Computed values

Sn6Si3C in R3m | GFN1-xTB (tight binding) | volume per atom 25.5 Å³ per atom
Hf2ZnAl in Pmmm | HSE12 | volume per atom 18.5 Å³ per atom
AlSiO3 in P-31m, +1.5% biaxial strain in the (0001) plane | vdW-DF2 | hole effective mass (harmonic mean over directions) 0.948 m₀ | energy difference ΔE with respect to the unstrained lattice 5.769 meV per atom | average in-plane stress (tensile positive) 5.088 GPa
MgGa2HfO6 in R3, under uniaxial strain of -1.5% in the [0001] direction | DFT-HSE06 | volume per atom 10.4 Å³ per atom
GdScSi in I4/mmm, biaxial ε∥ = +4.5%, (001) plane | DFT-r2SCAN | density of states within about 0.2 eV of the Fermi energy 0.457 states/eV per atom | spin polarisation in the vicinity of the Fermi level 69.61 % | largest atomic spin magnetic moment 7.011 μ_B
TiSn2 in Fddd | DFT-HSE06 | formation enthalpy -0.25 eV per atom
CuSn in P6/mmm | SCAN+rVV10 (remark: doubtful: it includes the strain energy of another functional's geometry) | formation enthalpy 0.08 eV per atom
Al7PSb6 in I-4m2, under uniaxial strain of +1.5% in the [100] direction | DFT-HSE06 | theoretical minimum direct band gap 1.348 eV | energy difference ΔE with respect to the unstrained lattice 1.721 meV per atom | uniaxial stress (tension positive) 1.327 GPa
Li2MgY3S6 in C2/m, +2.25% shear, axes [001] and [010] | r2SCAN+SOC | density of states within about 0.4 eV of the Fermi energy 0.228 states/eV per atom
CsAg2OCl in P4/mmm | DFT (LDA) | formation enthalpy -0.84 eV per atom
SnBrI in Pnma | vdW-DF2 | electron band mass 0.49 m₀
CoAlY in Pnma | vdW-DF-C09 | density of states within about 0.4 eV of the Fermi energy 0.745 states/eV per atom
alpha-MoO3 in Pnma, (100)-plane biaxial strain: +1.6%, cell clamped out of plane | DFT-HSE06 | theoretical energy gap 3.43 eV; vs lab value: unstrained MoO3 (orthorhombic layered, Pnma): band gap 3.0 eV
Ag3HfF7 in R3m | r2SCANh | theoretical energy gap 2.76 eV
GaS in R-3m, at a pressure of 2 GPa | rSCAN | hole effective mass (harmonic mean over directions) 0.405 m₀
hexagonal YSi2, under uniaxial strain of -2% in the [0001] direction | LDA+SOC | theoretical energy gap 0.00 eV; vs lab value: unstrained YSi2 (phase not stated): band gap 0 eV (metallic, no gap)
Co5Cu2Ti7 in P4/mmm | BEEF-vdW (remark: doubtful: it includes the strain energy of another functional's geometry) | formation enthalpy -0.25 eV per atom
NiO in P3m1 | DFT-r2SCAN | R at 589 nm 43.68 % | real part of the complex refractive index at 589 nm 1.651 | Im(ñ) at 589 nm 2.167 | real part of the complex refractive index at 193 nm 1.680 | Im(ñ) at 193 nm 1.070; vs lab value: NiO (bunsenite, rock-salt, Fm-3m): refractive index 2.27 (at 671 nm)
Ba2CoB2O6 in R-3m, biaxial ε∥ = +3.6%, (0001) plane | DFT (LDA) (remark: doubtful: the average over energy may be far from the value at the Fermi level itself, and can even change the other way) | density of states within about 0.4 eV of the Fermi energy 0.346 states/eV per atom
Sr2IrGa2 in C2/m | PBEsol+SOC | density of states within about 0.2 eV of the Fermi energy 0.645 states/eV per atom
K2SiAsP in Ima2, under uniaxial strain of -2.4% in the [001] direction | DFT (LDA) | theoretical energy gap 0.96 eV
SrCrO4 in Pnma, on the lattice of BaCrO4 | DFT-HSE06 | theoretical energy gap 3.97 eV; vs lab value: unstrained SrCrO4 (monazite-type, P21/c): band gap 2.45 eV (optical absorption)
CClSb in I4mm, at 1.5 GPa | PBEsol+D3(BJ) (remark: doubtful) | hole effective mass (harmonic mean over directions) 0.750 m₀
Cs2CaMgAg2S4 in C222 | SevenNet-0+D3(BJ) (machine-learned potential) | compression modulus 24 GPa